1. Ga2AlN3 (P3m1), +3% uniaxial strain along [0001], other dimensions held: DFT-r2SCAN E(ε) − E(0) 12.59 meV per atom, σ (uniaxial, tension positive) 12.19 GPa
2. CuPdAg$_{4}$ (C2/m, No. 12): DFT-r2SCAN lowest q = 0 optical phonon frequency ν$_{opt}$ (minus sign if imaginary) 66.08 cm^-1
3. CoPt$_{8}$ (I4/mmm, No. 139), -0.75% equibiaxial strain in (001): PBEsol+DMFT largest local d moment surviving at long times in the paramagnet 1.786 μB, largest instantaneous d-electron local moment 1.998 μB
4. copper selenite (P$\bar{1}$, No. 2), external pressure of 2 GPa: rVV10 (remark: not the ground state) magnetic moment 0.20 μ_B/atom; vs experiment: CuSeO3 (Pnma) at ambient pressure: saturation moment per atom 0.14 μB (powder, magnetometry)
5. V$_{10}$NiPt (P$\bar{1}$, No. 2): DFT-HSE06 cell volume per atom 12.9 Å^3/atom
6. Ti$_{4}$PtLi (P4/mmm, No. 123), -2.4% equibiaxial strain in (110): DFT-PBEsol (remark: without LO-TO splitting) maximum zone-center phonon frequency (no LO-TO splitting) 417 cm^-1
7. Pb4SSeTe2 (R3m): DFT-PBEsol electron band mass 0.12 mₑ
8. CsAg2RhF6 (R-3): DFT (LDA) shear modulus (VRH average) 9.99 GPa, Hill Young's modulus E$_{H}$ 27.99 GPa, single-crystal elastic constant C11 95.11 GPa, single-crystal elastic constant C12 77.28 GPa, single-crystal elastic constant C13 40.68 GPa
9. NaLi$_{2}$YAs$_{2}$ (P$\bar{3}$m1, No. 164): DFT-PBEsol (remark: doubtful: the gap is so narrow that the bands may be inverted) electron band mass 0.41 mₑ
10. Cd5S2Te3 (I-4m2): DFT-PBEsol elastic Debye temperature θ$_{D}$ 176.1 K
11. In3GaP3Sb (Cm): DFT-PBEsol bulk modulus B 61 GPa
12. RuSn$_{2}$ (I4/mcm, No. 140): r2SCAN+SOC electronic DOS in a window of about ±0.4 eV centered on the Fermi energy 0.635 states/eV per atom
13. SrHOBr (P3m1, No. 156): DFT (LDA) cell volume per atom 17.7 Å^3/atom
14. GeHfO3 (R3m): PET-MAD-S 1.6+D3(BJ) (machine-learned potential) single-crystal elastic constant C44 42.38 GPa, Poisson's ratio (Hill) 0.340, longitudinal sound velocity v$_{l}$ (polycrystalline) 5.332 km/s, transverse elastic wave velocity in the polycrystal 2.628 km/s, elastic Debye temperature θ$_{D}$ 364.8 K
15. MnBeZn$_{2}$O$_{4}$ (I$\bar{4}$2m, No. 121), -0.8% uniaxial deformation along [110]: DFT-r2SCAN lowest q = 0 optical phonon frequency ν$_{opt}$ (minus sign if imaginary) 142.8 cm^-1
16. BaSr$_{2}$ZrAl$_{2}$O$_{9}$ (P$\bar{3}$m1, No. 164), (0001) in-plane biaxial strain of +1%, no out-of-plane cell relaxation: r2SCAN+SOC electronic DOS in a window of about ±0.4 eV centered on the Fermi energy 0.622 states/eV per atom, E(ε) − E(0) 2.865 meV per atom, avg. in-plane stress (+ = tension) 3.628 GPa
17. chalcopyrite AGSe (I$\bar{4}$2d, No. 122): DFT-HSE06 calculated bandgap energy 1.40 eV; vs experiment: band gap 1.8 eV (powder, optical band gap)
18. SrNiCuSi (P6$_{3}$mc, No. 186): PBEsol+DMFT largest local d moment surviving at long times in the paramagnet 0.036 μB, largest instantaneous d-electron local moment 0.916 μB, mass enhancement m*/m 1.107
19. niobium germanium carbide MAX phase (P6$_{3}$/mmc, No. 194): DFT-PBEsol resistivity ρ at 300 K 18.9 μΩ-cm
20. ordered In$_{0.8}$Al$_{0.2}$P (I$\bar{4}$m2, No. 119): DFT-r2SCAN single-crystal elastic constant C13 55.92 GPa, single-crystal elastic constant C33 104.2 GPa, single-crystal elastic constant C44 49.23 GPa, Poisson's ratio (Hill) 0.279, empirically estimated Vickers hardness 5.655 GPa, longitudinal sound velocity v$_{l}$ (polycrystalline) 5.311 km/s
21. ZrPd2Cu (I4/mmm): MACE-MPA-0 (machine-learned potential) bulk modulus B 160 GPa
22. AgSr$_{2}$LaSe$_{4}$ (P2/m, No. 10): DFT-PBEsol formation energy from the elements -1.59 eV/atom
23. Au2Ga2SSe3 (C2): DFT-HSE06 (remark: doubtful: this method may have relaxed the cell to another structure than the given one) electron band mass 0.25 mₑ
24. CaZnAg$_{4}$ (F$\bar{4}$3m, No. 216): DFT-PBEsol bulk modulus B 79 GPa